Computed values

Within HSE06, zinc-blende GaN (F-43m) is found to have a net spin moment of 0.00 μ_B/atom.
Within r²SCAN, TaNi2Al5 (I4/mmm) is found to have a crystal density of 6.55 g/cm³, an energy relative to competing phases of 48 meV per atom, a cohesive energy of the solid of 4.90 eV/atom and a DOS at the Fermi level of 0.29 per eV per atom.
Al₄Fe₃Mn (P4/mmm) (double counting: fixed, kelvin: 600) was studied in r2SCAN+DMFT at 600 K with a fixed double counting, paramagnetic, where its DMFT bandgap Eg in the PM phase equals 0.0 eV and its largest equal-time local moment along one axis in DMFT equals 2.71 μB.
Within r²SCAN, the (114) face of VAc₃N₅ (I4/mcm) is found to have an E_vac − EF of 2.78 eV.
Ge₂Te₃ (P3̄1m) was studied in r2SCAN+rVV10, where its incompressibility equals 32 GPa.
SnCu₁₆Si₇Se₁₆S₈ (Pm) was studied in r2SCANh, where its E_form equals -0.45 eV/atom.
Si on V's site in scheelite-type YVO4 (I41/a) was studied in r2SCAN, against HSE06's band edges, where its deepest defect level measured from the nearest band edge equals 1.29 eV and its dopant acceptor level above the VBM equals 1.29 eV.
Within r²SCAN, the (0001) face of LiInC₂O₆ (R3̄) (remark: may be polar) is found to have a γ_surf of 1.12 J/m2.
Within r²SCAN, Ta₃PrO₉ (P2₁/m) is found to have a cell volume per atom of 13.0 Å3/atom. Experiment gives Ta3PrO9 (P21/m) a volume of 12.88 Å³/atom (diffraction).
Within r2SCAN+U+rVV10, CuNa₂F₄ (P2₁/c) is found to have an E_form of -2.54 eV/atom.
Within r²SCAN, TiWB (Cmcm) is found to have a shear modulus of 142 GPa and a modulus of elasticity in tension of 358 GPa.
Hf₃Cu₂Tl₂Se₈ (C2/m) was studied in DD-r2SCANH with spin-orbit coupling, where its Eg^dir − Eg (DD-r2SCANH) equals 0.10 eV.
Ti₃AsN (Cmcm) was studied in r²SCAN, where its incompressibility equals 185 GPa.
Within r²SCAN, Cr₂V₃ (I4/mmm) is found to have a largest local moment of 1.31 μB, a spontaneous magnetization of 0.17 T and an absolute value of the spin polarization at EF of 46 %.
Within PBEsol, the (321) face of Ir₄Na₃Ge₄ (I4̄3m) is found to have a γ_surf of 1.23 J/m2.
Within r2SCAN+rVV10, GaCdSbS (Pca2₁) is found to have an average surface energy of the equilibrium crystal shape of 0.56 J/m2, an area fraction of the dominant facet family in the Wulff shape of 29 %, a flatness of the minimum-surface-energy crystal shape of 1.151 and a formation energy E_f of 5 nm NPs of -0.345 eV/atom.
Niobium incorporated on the aluminum sublattice (Nb(Al)) in AlZnSbTe (R3m) was studied in the study of a defect in HSE06 (with r2SCAN+rVV10's lattice and size correction), where its EC − ED (HSE06) equals 1.73 eV, its HSE06 defect acceptor level above the VBM equals 1.79 eV and its depth of the deepest CTL from the closest band edge (HSE06 hybrid functional) equals 0.32 eV.
Within r²SCAN, skutterudite Co₂Ge₃S₃ is found to have a cell volume per atom of 16.0 Å3/atom.
Within r²SCAN, the (11-3) surface of Ca2MgCu2 (C2/c) is found to have an E_vac − EF of 3.11 eV.
Within r2SCAN+D4, ZrSe5 (Cmcm) is found to have a crystal density of 5.05 g/cm³, an energy relative to competing phases of 35 meV per atom and a DOS at the Fermi level of 0.00 per eV per atom.
Within r²SCAN, Cu₂SiTeSe₂ (Imm2) is found to have an E_form of -0.28 eV/atom.
The (311̄) face of Ta₂Ti₂C₃ (C2/m) was studied in r²SCAN, where its E_vac − EF equals 3.89 eV.
Within r²SCAN, the (210) face of fcc hafnium metal is found to have a γ_surf of 1.95 J/m2.
Within RPBE, the (001) face of NbZr (P4/nmm) is found to have an E_ads(H) from RPBE of -0.528 eV.